- cubic aluminum nitride (F-43m): r2SCAN lattice constant a 4.370 Å, density 3.263 g/cm³, mean distance to the nearest neighbour 1.892 Å, mean distance from Al to its 4 nearest neighbours 1.892 Å; vs experimental value: a = 4.38 Å (zincblende, metastable polytype); AlN (P63mc): density 3.23 g/cm³ (typical polycrystalline ceramic)
- orthorhombic PdNiGe₂ (palladium nickel germanide) (Pmc2₁): MACE-MPA-0 (machine-learned potential) energy of formation -0.37 eV/atom
- Ge (germanium): r2SCAN volume 22.8 Å³/atom; vs experimental value: volume 22.63 Å³/atom (298 K, diffraction)
- TaS2, sheet: PET-OMat-S (machine-learned potential) (remark: doubtful: it includes the strain energy of another functional's geometry) energy of formation -1.04 eV/atom
- PdPtGeSi (Pmc21), 1 + 1 superlattice: PBEsol density of states within about 0.4 eV of the Fermi level 0.261 states/eV per atom
- monoclinic CsLaHfZrO₆ (Cm), periodic 1/1 multilayer: PBE energy of formation -3.14 eV/atom
- Ce2TeI2, sheet, two layers, parallel, I over Ce: PBE+D3(BJ) net moment 0.47 μB/atom
- tetragonal NiCuAl intermetallic (I4mm): LDA (remark: doubtful: it includes the strain energy of another functional's geometry) energy of formation -0.33 eV/atom
- ZrCl (zirconium monochloride), isolated sheet, bilayer, parallel stacking, Cl over Cl: PBE+D2 (remark: doubtful) density of states within about 0.2 eV of the Fermi level 0.244 states/eV per atom
- CdBr₂ (cadmium(II) bromide), isolated sheet, untwisted bilayer, Br over a subsurface Br site of the other layer: HSE06 theoretical band gap 4.26 eV
- GeScSbSe₄, isolated sheet, bilayer, 180° twist, Se on top of Se: r2SCAN (remark: doubtful: the gap is so narrow that the bands may be crossed or inverted) theoretical smallest direct gap 0.083 eV
- Ti4CoNiCu2 (P21/m), 2 + 2 superlattice: PBE energy of formation -0.18 eV/atom
- Ge2SbBiSe5, sheet, two layers, turned 180°, Se over Sb: RPBE (remark: doubtful) electron affinity 4.30 eV
- Mo2TeSSe2 (R3m), 2 + 2 superlattice: PET-MAD-S 1.6+D3(BJ) (machine-learned potential) energy of formation -0.69 eV/atom
- monoclinic CdMg₃Se₂S₂ (Cm), periodic 1/1 multilayer: PBE+D4 mean electron mass 0.21 m_e
- orthorhombic YTlOSe (Pmm2): PBE hole mass (harmonic mean over directions) 0.560 m_e
- 3R-MoSSe (R3m): LAK (remark: doubtful: it includes the strain energy of another functional's geometry) energy of formation -0.76 eV/atom
- FeI2, sheet, two layers, parallel, I over I: PBE density of states within about 0.2 eV of the Fermi level 1.317 states/eV per atom, spin polarisation near the Fermi level -99.99 %, largest spin moment on one atom 3.286 μB
- zinc-blende gallium(III) nitride (F-43m): PBE mean electron mass 0.14 m_e; vs experimental value: electron mass 0.15 m_e (zincblende, band edge)
- Zn₂PI, isolated sheet, bilayer, parallel stacking, I over I: PBE+D3(BJ) theoretical smallest direct gap 0.729 eV
- ordered In₀.₅Ga₀.₅S, isolated sheet, double layer, interlayer rotation 180°, S at the Ga top site: PBE+D3(BJ) (remark: doubtful) electron affinity 4.24 eV
- antiperovskite lithium oxychloride: PBEsol volume 11.3 Å³/atom
- trigonal Hf₂S₂TeSe (P3m1), periodic 1/1 multilayer: LDA theoretical band gap 0.00 eV
- YAuSn (P63mc): r2SCAN density 9.512 g/cm³, mean distance to the nearest neighbour 2.865 Å, lattice constant a 4.670 Å, lattice constant c 7.481 Å, mean distance from Sn to its 10 nearest neighbours 3.109 Å; vs experimental value: a = 4.636 Å (X-ray diffraction)
- orthorhombic MnCoPt₂Pd₂Ni₂ (Pmmm), periodic 2/2 multilayer: PBE net moment 1.02 μB/atom
- A15 Nb₃Ga: rSCAN density of states within about 0.4 eV of the Fermi level 1.229 states/eV per atom
- hexagonal PdPtAu₂ intermetallic (P-6m2), periodic 1/1 multilayer: PBEsol density of states within about 0.4 eV of the Fermi level 0.651 states/eV per atom, shear modulus (Hill average) 52.60 GPa, Young's modulus (Hill average) 145.5 GPa, elastic constant C11 320.1 GPa, elastic constant C12 174.0 GPa, elastic constant C13 146.8 GPa
- GaS (gallium(II) sulfide), isolated sheet, bilayer, parallel stacking, S over S: PBE+D3(BJ) electron affinity 3.86 eV
- monoclinic ZrSnS₄ (zirconium tin sulfide) (P2/m): PBE+D3(BJ) volume 22.3 Å³/atom
- orthorhombic TaNbCN (Pmm2), periodic 1/1 multilayer: PBEsol theoretical band gap 0.00 eV
- Bi₂Se₂Te, isolated sheet, parallel-stacked bilayer, Se on top of Te: SevenNet-l3i5+D3(BJ) (machine-learned potential) binding energy of the two layers 0.401 J/m²
- ordered InSe₀.₅S₀.₅, isolated sheet, parallel-stacked bilayer, Se on top of S: HSE06 theoretical smallest direct gap 2.206 eV